Computed values

At the r2SCAN+rVV10 level, In5MgSe8 (#216) shows a bare Drude plasma energy of 2.75 eV, a first (lowest) plasmon energy of 1.06 eV, a width of the transparency window above the plasmon of 1.32 eV, an absorptance averaged over the solar spectrum in the opaque limit of 72 %, a light transmittance τv of a 10 nm layer of 80 % and a mean ε2 over 800–2500 nm (interband only, no Drude term) of 0.91. At the DFT-HSE06 level, Ba2LaBiO6 (Fm-3m) shows a calculated VBM–CBM gap of 3.81 eV. Measurements on Ba2LaBiO6 (C2/m) find a band gap of 1.6 eV (optical absorption). According to r2SCAN+rVV10, As2SbSr4 (#122) has a CIE 1976 lightness of 57, a colour parameter a* of -3, a b* coordinate in CIELAB colour space of -17 and a chroma C* of 17. According to DFT-r2SCAN, CaF11Sn2 (#72) has a Sn–F nearest-neighbor distance of 1.94 angstrom, a first-neighbor distance r(F–F) of 2.09 angstrom and a Ca–F nearest-neighbor distance of 2.40 angstrom. According to DFT-r2SCAN, ZrRhCuSn (F-43m) has a density of states at the Fermi level of 0.21 per eV per atom. At the r2SCAN+rVV10 level, Pd3Te16V4 (#12) shows a magnetization of 0.002 T and a P(EF) of 11 %. At the r2SCAN+rVV10 level, C12H17OP (#4) shows a carbon 2p occupation number per atom of 3.1, an occupied C 2p band center relative to the valence band maximum of -4.08 eV, a hydrogen 1s occupation number per atom of 0.7, an occupied H 1s band center relative to the valence band maximum of -4.71 eV, a phosphorus 3p occupation number per atom of 1.9 and an occupied P 3p band center relative to the valence band maximum of -4.33 eV. According to DFT-r2SCAN, SrZnAl (Cmce) has a small-sphere absorption in water over the 400–700 nm range of 33 μm²/μm³ and a small-sphere absorption in water over the 700–1350 nm range of 4.8 μm²/μm³. According to r2SCAN+rVV10, GeSn5Te7 (#12) has a mean net atomic charge of Sn from Bader analysis of 0.69 e, a mean net atomic charge of Ge from Bader analysis of 0.44 e and a mean net atomic charge of Te from Bader analysis of -0.56 e. According to DFT-r2SCAN, Y2MnAuC (P4/mmm) has a density of states at the Fermi level of 0.37 per eV per atom. According to r2SCAN+U, Cr3B7O13Br (F-43c) has a K/μ of 1.58, a speed of sound (longitudinal) of 9.00 km s⁻¹, a vt of 5.27 km s⁻¹, a mean sound speed of 5.85 km s⁻¹, a ΘD of 827 K and a minimal lattice thermal conductivity (k_min) of 2.5 W/(m·K). At the DFT-r2SCAN level, MnTi6S12 (C2/m) shows a Ti–S nearest-neighbor distance of 2.39 angstrom and a Mn–S nearest-neighbor distance of 2.52 angstrom. According to DFT-r2SCAN, BLaNPt (#129) has a mean ε2 over 800–2500 nm (interband only, no Drude term) of 16. According to DFT-r2SCAN, BaBiClO2 (#63) has an average Bader volume of Ba of 25.2 Å3, an average Bader volume of Bi of 22.5 Å3, an average Bader volume of O of 14.9 Å3 and an average Bader volume of Cl of 32.9 Å3. At the r2SCAN+rVV10 level, CsMg2Hg2As3 (P-4m2) shows a calculated smallest direct band-gap energy Eg,dir of 0.60 eV and a calculated Eg (with SOC) of 0.53 eV. At the r2SCAN+rVV10 level, K2MnU2S6 (C2/m) shows a formation energy of -1.61 eV atom⁻¹. According to DFT-r2SCAN, LiTaO3 (lithium metatantalate) (#2) has a C44 of 22.6 GPa, a C55 of 38.8 GPa, a C66 of 24.0 GPa, a C14 of 3.1 GPa, a C15 of 4.5 GPa and a C16 of -4.6 GPa. According to DFT-r2SCAN, Cu3Pd4 (#166) has an interband contribution to ε2 at 3 eV of 10 and an interband contribution to ε2 at 5 eV of 5.7. According to DFT-r2SCAN, Ca3Cu4Sn4 (#12) has a Ca 3d contribution to N(EF) in states per eV per Ca atom of 0.39, a Cu 3d contribution to N(EF) in states per eV per Cu atom of 0.11, a Sn 5s contribution to N(EF) in states per eV per Sn atom of 0.030 and a Sn 5p contribution to N(EF) in states per eV per Sn atom of 0.65. According to DFT-HSE06, HfPt2Sn2Zr (#6) has a calculated VBM–CBM gap of 1.25 eV. At the DFT-r2SCAN level, Mg5Rh6P (Immm) (remark: metallic, and in good metals electrons carry most of the heat) shows a K/μ of 1.88, a speed of sound (longitudinal) of 5.64 km s⁻¹, a vt of 3.15 km s⁻¹, a mean sound speed of 3.50 km s⁻¹, a ΘD of 431 K and a minimal lattice thermal conductivity (k_min) of 1.1 W/(m·K). At the DFT-r2SCAN level, Sc5O5N (C2/m) shows a CIE 1976 lightness of 68, a colour parameter a* of 10, a b* coordinate in CIELAB colour space of 73 and a chroma C* of 74. At the r2SCAN shifted to the HSE06 gap level, KNaNdO5Ta (#129) shows an ordinary index no at 589 nm (E ⊥ c) of 1.86 and an index of refraction for c-polarized light (589 nm) of 1.85. At the r2SCAN+U level, MnNa2Ni2O6 (#12) shows an electron effective mass for density of states calculations of 7.2 m_e, an effective density of states for electrons at T = 300 K of 4.9e+20 per cm³, an E(next same-spin CB) − E(lowest CB) of 0.35 eV, a mh of 2.8 m_e, a density of states effective mass of holes of 7.4 m_e and an effective DOS Nv (T = 300 K) of 5e+20 per cm³.